DFT results

| compound | space group | system | method | remark | result | experimental value |
|---|---|---|---|---|---|---|
| Pb4SnS5 | R-3m | - | vdW-DF-C09 | - | calculated direct band gap 0.169 eV | - |
| Ti2W2CoPt3Si8 | C2/m | at 8 GPa | GAM | - | near-Fermi-level density of states (DOS, window half-width ≈ 0.4 eV) 0.440 states/eV per atom | - |
| Mg6SSe4Te | P3m1 | - | LDA | doubtful: it includes the strain energy of another functional's geometry | ΔEf -1.2 eV atom⁻¹ | - |
| Cd3Be5S4Se4 | P3m1 | at 12 GPa | HSE | - | volumetric change -12.79 % | - |
| Pb2ZrO2Se2 | I4/mmm | +2% uniaxial strain along [110] | HSE | - | me* 0.29 m₀ | - |
| KInO2 | R-3m | - | optPBE-vdW | - | calculated direct band gap 0.756 eV | - |
| Sc5SiTe4 | I4/m | +1.5% biaxial strain in the (001) plane | HSE | - | volume 25 Å3/atom | - |
| Sc3RuCoAl3Ga | Pm | Pm order with 33% unlike pairs | r²SCAN | - | volume 17 Å3/atom | - |
| CaAgGe | P63/mmc | - | r²SCAN | - | volume 22 Å3/atom | - |
| Hf3PAs | Cmcm | - | r²SCAN | - | density 10.97 g/cm³; avg. NN distance rNN 2.573 Å; cell parameter a 3.551 Å; length of lattice vector b 12.16 Å; lattice constant c 8.990 Å; ⟨dNN⟩ (As site, 6-fold coordination) 2.600 Å | - |
| Bi2SbTe3 | P-3m1 | -4.5% uniaxial strain along [0001] | PET-OMat-S+D3(BJ) (machine-learned potential) | - | E_strain 4.825 meV per atom; uniaxial stress (+ tensile, − compressive) -1.083 GPa | - |
| tetragonal Y2Ge2O7 | - | - | GGA-PBEsol | - | ΔEf -2.7 eV atom⁻¹ | - |
| GeSi13 | Cm | at 1.5 GPa | WC | doubtful | me* 0.26 m₀ | - |
| PbWO4 | I41/amd | - | LAK | - | ΔEf -2.2 eV atom⁻¹ | PbWO4 (I41/a): formation enthalpy -1121 kJ/mol (298 K, Kubaschewski's thermochemical tables) |
| ZrO2 | P42/nmc | - | vdW-DF | - | volume 12 Å3/atom | volume 11.16 Å³/atom (diffraction) |
| Cu2CdIn2Se5 | Cm | -0.8% biaxial strain in the (001) plane | SevenNet-l3i5 (machine-learned potential) | - | volume 26 Å3/atom | - |
| Mo6InSi | P4/mmm | on the lattice of Mo6AlSi | r²SCAN | - | near-Fermi-level density of states (DOS, window half-width ≈ 0.2 eV) 0.766 states/eV per atom; elastic stiffness constant C11 259.0 GPa; elastic stiffness constant C12 338.0 GPa; elastic stiffness constant C13 227.9 GPa; elastic stiffness constant C33 322.6 GPa; elastic stiffness constant C44 80.38 GPa | - |
| YSb | Pm-3m | on the lattice of LaSb | HSEsol | - | near-Fermi-level density of states (DOS, window half-width ≈ 0.2 eV) 0.458 states/eV per atom | - |
| URuIn5 | P4/mmm | - | r²SCAN | not the ground state | volume 23 Å3/atom | - |
| SrHfGe2O6 | F-43m | - | GGA-PBEsol | doubtful | mh* (harmonic average over directions) 1.312 m₀ | - |
| Sn3S3Se2Te | P3m1 | -1.6% biaxial strain in the (0001) plane | rev-vdW-DF2 | doubtful: the average over energy may be far from the value at the Fermi level itself, and can even change the other way | near-Fermi-level density of states (DOS, window half-width ≈ 0.2 eV) 0.223 states/eV per atom | - |
| TiAgAl3 | P3m1 | - | r²SCAN | - | optical reflectance for 589 nm light 42.08 %; refractive index at a wavelength of 589 nm 2.746; extinction coefficient κ (λ = 589 nm) 2.221; refractive index at a wavelength of 193 nm 0.866; extinction coefficient κ (λ = 193 nm) 2.303 | - |
| NaLu2NbO6 | R3 | R3 order with 25% unlike pairs | r²SCAN | - | total energy minus that of the R3 configuration in which 100% of pairs are unlike 15.97 meV per atom | - |
| RbKBrI | P4/mmm | - | LDA | - | B0 17 GPa | - |
| ordered Sr0.75Ca0.25O3 | C2 | - | r²SCAN | - | volume 14 Å3/atom | - |
| ordered Ga0.5Al0.5Sb | Pmm2 | - | HSE | - | volume 29 Å3/atom | - |
| Ag5Cd2 | P-1 | - | r²SCAN | - | density 10.00 g/cm³; avg. NN distance rNN 2.907 Å; cell parameter a 5.069 Å; length of lattice vector b 5.108 Å; lattice constant c 5.144 Å; ⟨dNN⟩ (Cd site, 12-fold coordination) 2.955 Å | - |
| CH4N2S | Pmc21 | - | GW (G₀W₀@HSE06) | - | calculated VBM–CBM gap 6.3 eV | - |
| K3Mg2F7 | I4/mmm | - | DD-RSH-CAM | - | photon energy at which the absorption coefficient reaches 10 μm⁻¹ 13.85 eV; optical reflectance for 589 nm light 1.825 %; refractive index at a wavelength of 589 nm 1.312; extinction coefficient κ (λ = 589 nm) 0.000; refractive index at a wavelength of 193 nm 1.334; extinction coefficient κ (λ = 193 nm) 0.000 | - |
| CeNi | Cmcm | - | MACE-MPA-0 (machine-learned potential) | doubtful: it relaxed to a cell whose proportions differ from the given one's by over 8% | Voigt–Reuss–Hill shear modulus 9.57 GPa; isotropic Young's modulus in the Voigt–Reuss–Hill (VRH) scheme 27.15 GPa; Poisson's ratio (Voigt–Reuss–Hill average) 0.418; vL (polycrystal) 2.906 km s⁻¹; polycrystalline transverse sound velocity 1.090 km s⁻¹; Debye temperature (elastic) 134.6 K | - |
| LaTaO4 | Pbca | -1.2% biaxial strain in the (001) plane | GGA-PBEsol | - | me* 0.51 m₀ | - |
| Pb2SnZnTe4 | P4/mmm | at 8 GPa | HSE | - | near-Fermi-level density of states (DOS, window half-width ≈ 0.2 eV) 0.117 states/eV per atom | - |